Calculations on half-Heusler HfPtSn with vdW-DF-cx yield a lattice constant a of 6.315 Å. As measured, it has a = 6.31 Å (diffraction).

Calculations on monoclinic MoOCl2 (C2/m) with LDA yield a net moment of 0.0 μB per atom.

With r2SCAN, we obtain for lacunar spinel GaV4Se8 (F-43m) an energy of formation of -0.9 eV per atom.

Calculations on orthorhombic Ba2YInSe5 (Cmc2_1) with rev-vdW-DF2 yield an energy of formation of -1.7 eV per atom.

With revTPSS, we obtain for Ti4Ni2O (Fd-3m) a lattice constant a of 11.218 Å. When it is measured, a = 11.3 Å (E9_3).

With HSEsol, we obtain for wurtzite ZnO (P63mc) an elastic constant C33 of 232 GPa, an elastic constant C44 of 42.6 GPa and an elastic constant C66 of 45.4 GPa. In experiments on it, the C33 is 213.8 GPa (wurtzite), the C44 is 42.47 GPa (hexagonal, single crystal, 298 K) and the C66 is 44.3 GPa (hexagonal, class 6mm).

With vdW-DF-cx, we obtain for CsH2PO4 (P21/m) a calculated band gap of 5.5 eV.

With mBJ, we obtain for orthorhombic SrPbO3 (Pnma) (on the r2SCAN structure) a calculated band gap of 1.1 eV. In the lab, it shows a band gap of 1.76 eV (optical).

Calculations on Ni2SiO4 (Fd-3m) with r2SCANh yield an energy of formation of -2.2 eV per atom. Experimentally, it has a formation enthalpy of -1390 kJ/mol (powder, 298.15 K).

Calculations on In4(P2S6)3 (P21/c) with rev-vdW-DF2 yield a volume of 23 Å³ per atom. In experiments on it, the volume is 22.39 Å³/atom (diffraction).

With vdW-DF-cx, we obtain for orthorhombic BaZnF4 (Cmc2_1) a calculated band gap of 4.8 eV.

Calculations on orthorhombic Sb2Se3 (Pnma) (on the r2SCAN+D4 structure) with r2SCAN yield an electronic permittivity of 14.5. In experiments on it, the electronic permittivity is 13.7 (in the basal plane).

With HSEsol, we obtain for 2H-SnS2 an elastic constant C33 of 9.5 GPa, an elastic constant C44 of 4.2 GPa and an elastic constant C66 of 49.0 GPa. In the lab, it shows a C33 of 39 GPa (2H (also labelled 1T), trigonal berndtite, single crystal, 295 K, rho*v_L^2 from time-domain Brillouin scattering velocity).

Calculations on tetragonal Tl4CdI6 (P4/mnc) with LAK yield a volume of 42 Å³ per atom. In the lab, it shows a volume of 37.20 Å³/atom (293 K, diffraction).

Calculations on tetragonal CuFeSe2 (P-42m) (on the r2SCAN structure) with CAM-B3LYP yield a calculated band gap of 4.0 eV.

With RPBE, we obtain for perovskite KCuF3 (I4/mcm) (remark: the highest of several in any direction) a LO phonon at Γ of 490 cm⁻¹.